Task: estimate the HSE06 result for cooperite (platinum(II) sulfide) (shear strain of +0.75% between the [110] and [001] directions).
Answer: calculated E_g^dir 1.764 eV
In experiments on unstrained PtS (P42/mmc), the optical gap is 0.8 eV (300 K, direct).

Task: estimate the HSE06+D3(BJ) result for Sb2O3 in P21/c (-3.6% biaxial strain in the (010) plane, other dimensions held).
Answer: calculated E_g^dir 3.399 eV, ΔE vs. the undeformed cell 19.91 meV/atom and average of the two in-plane principal stresses (tension taken as positive) -5.879 GPa
In experiments on unstrained Sb2O3 (Pccn), the band gap is 3.32 eV (powder, UV-Vis diffuse reflectance).

Task: estimate the r2SCAN result for zinc-blende SiGe in F-43m.
Answer: calculated E_g^dir 2.137 eV

Task: estimate the DD-r²SCANH result for MgZn3Se3Te in Amm2 (biaxially strained by +3% in the (001) plane, cell otherwise fixed).
Answer: calculated E_g^dir 2.465 eV

Task: estimate the PBEsol result for InAlN2 in P-4m2.
Answer: calculated E_g^dir 1.091 eV
Experimentally, Al0.5In0.5N (alloy, wurtzite, P63mc) has an optical gap of 2.56 eV (film, sputtered on sapphire, degenerate n-type 10^20-10^21 cm-3, Burstein-Moss shifted).

Q: What does GW (G0W0 from PBE) give for AlBP2 in P-4m2?
A: The calculated E_g^dir is 1.476 eV.

Task: estimate the B3LYP result for HfSn3SSe7 in P3m1.
Answer: calculated E_g^dir 2.092 eV

Q: What does HSE06 give for Be4Te3Se in Amm2 (+3% (010) biaxial strain)?
A: The calculated E_g^dir is 2.313 eV, the ΔE vs. the undeformed cell is 12.93 meV/atom and the average of the two in-plane principal stresses (tension taken as positive) is 3.045 GPa.